Computed values

Formula & Space group & Case & Theory & Remark & Result & experiment \\
\hline
NiZr$_{2}$ & I4/mcm & 4 GPa & r2SCAN meta-GGA & - & density of states within about 0.2 eV of the Fermi level 0.884 states/eV per atom & - \\
orthorhombic PbCsBr$_{3}$ & Pnma & - & HSE06@PBE & - & calculated band gap 3.62 eV & - \\
LiCoPO4 & R-3 & - & DFT (PBE) & not the ground state & magnetic moment 0.00 μB per atom & LiCoPO4 (olivine, orthorhombic, Pnma): saturation moment per atom = 0.5143 μB (along b, pulsed-field magnetization) \\
ZnS & P6$_{3}$/mmc & - & rev-vdW-DF2 & - & calculated band gap 0.28 eV & ZnS (phase not stated): band gap = 3.6 eV (300 K) \\
zinc-blende HfN & - & - & DFT (PBE) & without LO-TO splitting & highest zone-center phonon 480 cm⁻¹ & - \\
HfTe$_{2}$ & P$\bar{3}$m1 & - & r2SCAN+rVV10 & without LO-TO splitting & highest zone-center phonon 181 cm⁻¹ & - \\
W$_{2}$LaAgSe$_{8}$ & I$\bar{4}$ & - & HSE06@PBE & doubtful: the step to a band edge, which was taken from another method's bands, may not hold here & calculated smallest direct gap 0.880 eV & - \\
HfTiSe4 & P-3m1 & - & MACE-MPA-0 (machine-learned potential) & doubtful: it includes the strain energy of another functional's geometry & formation energy -1.20 eV per atom & - \\